{"compound": "In2CS", "space_group": "R3m", "system": "(11-20) slab, 7.7 Å film", "method": "DFT-PBEsol", "remark": "doubtful: it includes the strain energy of another functional's geometry", "specific surface energy [J/m^2]": 0.9}
{"compound": "CdPbSSe", "space_group": "R3m", "system": "(11-20) slab, 4.1 Å film", "method": "DFT-PBEsol", "calculated bandgap [eV]": 1.8}
{"compound": "Ga2Se2S", "space_group": "P1", "system": "As substituting for Se (site 1 of 4), 25% As", "method": "DFT (LDA)", "calculated largest gap near EF [eV]": 0.832, "calculated HOMO-LUMO energy gap ΔEHL [eV]": 0.000}
{"compound": "A15 trichromium silicide", "system": "Ga atom occupying a Si lattice site, 12.5% Ga", "method": "DFT (r2SCAN)", "electronic DOS in a window of about ±0.4 eV centered on the Fermi energy [states/eV per atom]": 0.678}
{"compound": "face-centered cubic elemental silver", "system": "(001) slab, 12.0 Å film", "method": "DFT (LDA)", "mean distance to the closest neighbouring atom [Å]": 2.810, "film thickness measured between the outermost atomic centers [Å]": 9.951, "shortest nearest-neighbor distance [Å]": 2.801}
{"compound": "Zn2MgO3", "space_group": "Immm", "method": "MACE-MPA-0 (machine-learned potential)", "volume per atom [A^3/atom]": 10}
{"compound": "manganese(II) molybdate (MnMoO4)", "space_group": "P2/c", "method": "DFT (r2SCAN)", "remark": "not the ground state", "maximum atom-resolved spin moment [μB]": 2.451}
{"compound": "Cd3Hg3S5Se", "space_group": "P3m1", "system": "Ga substituting for Hg (site 2 of 3), 1 in 9", "method": "DFT-PBEsol", "ΔE_sub [eV]": -0.7}
{"compound": "ordered TiGe0.5Si1.5", "space_group": "C2", "system": "(100) slab, 8.4 Å film", "method": "DFT (LDA)", "electronic DOS in a window of about ±0.2 eV centered on the Fermi energy [states/eV per atom]": 0.522}
{"compound": "AgKSiO3", "space_group": "C2/c", "method": "DFT-PBEsol", "remark": "without LO-TO splitting", "highest-frequency Γ mode without LO–TO splitting [cm-1]": 969}
{"compound": "YInV2O8", "space_group": "I-4", "method": "DFT-PBE", "remark": "doubtful", "average electron effective mass [m₀]": 2.17}
{"compound": "AuNiMn2Sb2", "space_group": "R3m", "system": "(11-20) slab, 8.6 Å film", "method": "DFT-PBEsol", "mean distance to the closest neighbouring atom [Å]": 2.503, "film thickness measured between the outermost atomic centers [Å]": 7.076, "shortest nearest-neighbor distance [Å]": 2.378}
{"compound": "Bi2Cu", "space_group": "I4/mcm", "system": "(101) slab, 4.4 Å film", "method": "DFT (LDA)", "remark": "doubtful", "electronic DOS in a window of about ±0.2 eV centered on the Fermi energy [states/eV per atom]": 0.290}
{"compound": "face-centered cubic strontium", "system": "(001) slab, 12.0 Å film", "method": "hybrid DFT (HSE06)", "remark": "doubtful: the step to a band edge, which was taken from another method's bands, may not hold here", "calculated bandgap [eV]": 0.0, "measured": "bulk Sr (fcc, Fm-3m): band gap 0 eV (a metal, no gap)"}
{"compound": "niobium tetratelluride (NbTe4)", "space_group": "P4/mcc", "method": "DFT (LDA)", "volume per atom [A^3/atom]": 28, "measured": "volume 28.88 Å³/atom (diffraction)"}
{"compound": "CsBSe3", "space_group": "P21/c", "system": "(001) slab, 11.8 Å film", "method": "DFT-PBE", "CBM depth below vacuum [eV]": 3.0}
{"compound": "YScAlN3", "space_group": "P1", "system": "neutral Y vacancy (site 2 of 2), 24-atom cell", "method": "DFT (r2SCAN)", "M_tot per cell [μB]": 2.905}
{"compound": "rutile (titania)", "system": "(100) slab, 4.6 Å film", "method": "rSCAN", "ionization potential [eV]": 8.5, "measured": "TiO2 (P42/mnm): ionisation energy 8 eV ((110) face)"}
{"compound": "rock-salt BaSe", "space_group": "Fm-3m", "system": "(110) surface, 9.3 Å film", "method": "DFT (r2SCAN)", "mean distance to the closest neighbouring atom [Å]": 3.167, "film thickness measured between the outermost atomic centers [Å]": 6.842, "shortest nearest-neighbor distance [Å]": 3.155}
{"compound": "Al2Ga4N5P", "space_group": "P3m1", "system": "neutral N vacancy (site 3 of 5), 36-atom cell", "method": "r2SCAN+SOC", "electronic DOS in a window of about ±0.4 eV centered on the Fermi energy [states/eV per atom]": 0.099}
{"compound": "ordered In0.8Ga0.2Sb", "space_group": "Imm2", "system": "(100) slab, 4.6 Å film", "method": "PW91", "remark": "doubtful: it includes the strain energy of another functional's geometry", "specific surface energy [J/m^2]": 0.3}
{"compound": "ZnGePAs", "space_group": "R3m", "system": "(11-20) slab, 4.0 Å film", "method": "DFT-PBE", "specific surface energy [J/m^2]": 0.3}
{"compound": "Cs3KAg4O4", "space_group": "Imm2", "method": "DFT (LDA)", "volume per atom [A^3/atom]": 24}
{"compound": "Ti3ScN4", "space_group": "Pm-3m", "system": "neutral N vacancy (next to 2 Sc and 4 Ti), 32-atom cell, from the pure elements", "method": "PET-MAD-S 1.6 (machine-learned potential)", "energy of formation [eV]": 3.3}
{"compound": "TiKPBr", "space_group": "R3m", "system": "(11-20) slab, 5.7 Å film", "method": "DFT (LDA)", "remark": "doubtful: the cells may differ in a second way, such as a distortion that only some of them made, so their differences needn't come from the stated change", "total magnetic moment per atom [μB/atom]": 0.1}
{"compound": "PbSiGe2", "space_group": "R3m", "system": "(11-20) slab, 8.5 Å film", "method": "RPBE", "remark": "doubtful", "electronic DOS in a window of about ±0.2 eV centered on the Fermi energy [states/eV per atom]": 0.242}
{"compound": "Sn3S5Se", "space_group": "P3m1", "system": "Te atom occupying a S lattice site (site 2 of 5), 1 in 20", "method": "HSE06@PBE", "calculated largest gap near EF [eV]": 1.367, "calculated HOMO-LUMO energy gap ΔEHL [eV]": 1.367}
{"compound": "Al9NbTaTi", "space_group": "Fmm2", "system": "Cd atom occupying an Al lattice site (next to 8 Al, 1 Nb, 1 Ta and 2 Ti), 1 in 27", "method": "revPBE", "electronic DOS in a window of about ±0.4 eV centered on the Fermi energy [states/eV per atom]": 0.305}
{"compound": "In3GaSe3S", "space_group": "P3m1", "system": "As substituting for S, under -3% of biaxial strain in the (0001) plane (on the ordered crystal's own axes), 1 in 4", "method": "PBE+D3(BJ)", "remark": "doubtful: the moment doesn't fit the electron count, so bands are partly filled on this k-mesh", "M_tot per cell [μB]": 0.555, "maximum atom-resolved spin moment [μB]": 0.058}
{"compound": "Ni3Al5", "space_group": "C2/m", "method": "DFT-PBEsol", "electronic DOS in a window of about ±0.4 eV centered on the Fermi energy [states/eV per atom]": 0.404}
{"compound": "SnGeBiSb3Te8", "space_group": "Pm", "method": "MACE-MPA-0 (machine-learned potential)", "VRH shear modulus G [GPa]": 10.03, "modulus of elasticity (Hill average) [GPa]": 27.59, "frequency of the highest optical mode at Γ in the computed cell [cm-1]": 141.8, "alloy formation enthalpy from the Pm parent compounds Ge2BiSb3Te8 and Sn2BiSb3Te8 [meV atom⁻¹]": -0.341, "isotropic Poisson ratio (VRH)": 0.376, "polycrystalline longitudinal elastic wave velocity vl [km s⁻¹]": 2.746}
{"compound": "Al2InGaTe2Se2", "space_group": "C2", "method": "AM05", "remark": "doubtful: the cell and its end members may not have kept one structure", "alloy formation enthalpy from the C2 parent compounds In3GaTe2Se2 and Al3GaTe2Se2 [meV atom⁻¹]": -56.74}